Calculated properties

According to HSE, EuF3 in Pnma has a calculated least direct gap of 4.95 eV. According to HSEsol, Pt2B in P63/mmc has a volume of 12.4 Å³/atom. As measured, Ba4B11O20F (Cmc21) has a = 18.811, b = 10.715, c = 8.603 Å (296 K, diffraction, on the paper's own axes). At the r²SCAN level, Ba4B11O20F in Cmc21 shows a lattice constant a of 18.843 Å, a lattice constant b of 10.728 Å and a lattice constant c of 8.652 Å. When ZrFe2 (Fd-3m) is measured, the bulk modulus is 148.2 GPa (longitudinal and transverse sound velocities). At the rev-vdW-DF2 level, MgCu2-type ZrFe2 shows a bulk modulus of 163 GPa. According to BEEF-vdW, Mn2ZnAs2 in P-3m1 has an energy of formation of -0.04 eV/atom. At the HSEsol level, alpha-CuInSe2 shows an elastic constant C33 of 85.9 GPa, an elastic constant C44 of 35.2 GPa and an elastic constant C66 of 34.6 GPa. Experimentally, CaMgSiO4 (Pnma) has a = 11.105, b = 6.381, c = 4.821 Å (diffraction, on the paper's own axes). At the revTPSS level, CaMgSiO4 olivine shows a lattice constant a of 11.156 Å, a lattice constant b of 6.381 Å and a lattice constant c of 4.833 Å. Experimentally, Cs2NaFeCl6 (Fm-3m) has an ordered moment of 3.4 μB (for Fe, 1.5 K, neutron powder diffraction). At the r2SCAN with its own U and V level, double perovskite Cs2NaFeCl6 in Fm-3m (structure optimized with r2SCAN+rVV10+U) shows a spin moment of Fe of 4.13 μB. In experiments on CsSnI3 (Pnma), a = 10.35, b = 4.763, c = 17.684 Å (300 K, diffraction, on the paper's own axes). According to r2SCAN+D3, CsSnI3 in Pnma (remark: it relaxed far from the starting structure) has a lattice constant a of 8.826 Å, a lattice constant b of 12.352 Å and a lattice constant c of 8.452 Å. As measured, MgIn2S4 (Fd-3m) has a volume of 21.80 Å³/atom (diffraction). According to BEEF-vdW, inverse spinel MgIn2S4 in Imma has a volume of 23.1 Å³/atom. At the revTPSS level, mullite-type Bi2Ga4O9 shows an energy of formation of -1.68 eV/atom. In the lab, Na2SrGeS4 (R3c) shows a = 23.543, c = 6.946 Å (296 K, diffraction). At the vdW-DF2 level, Na2SrGeS4 in R3c shows a lattice constant a of 24.105 Å and a lattice constant c of 7.117 Å. At the r²SCAN level, rock salt GdAs (remark: in its own antiferromagnetic order) shows a net moment of 0.00 μB/atom. According to GGA-PBEsol, kotoite-type Ni3(BO3)2 has a calculated least direct gap of 0.94 eV. As measured, BaTe (Fm-3m) has a formation enthalpy of -64.4 kcal/mol (298 K). At the MS2 level, rock-salt BaTe in Fm-3m shows an energy of formation of -1.92 eV/atom. Experiment gives LiBO2 (P21/c) a formation enthalpy of -1032.2 kJ/mol (298.15 K). According to r2SCAN0, LiBO2 in P21/c has an energy of formation of -2.59 eV/atom.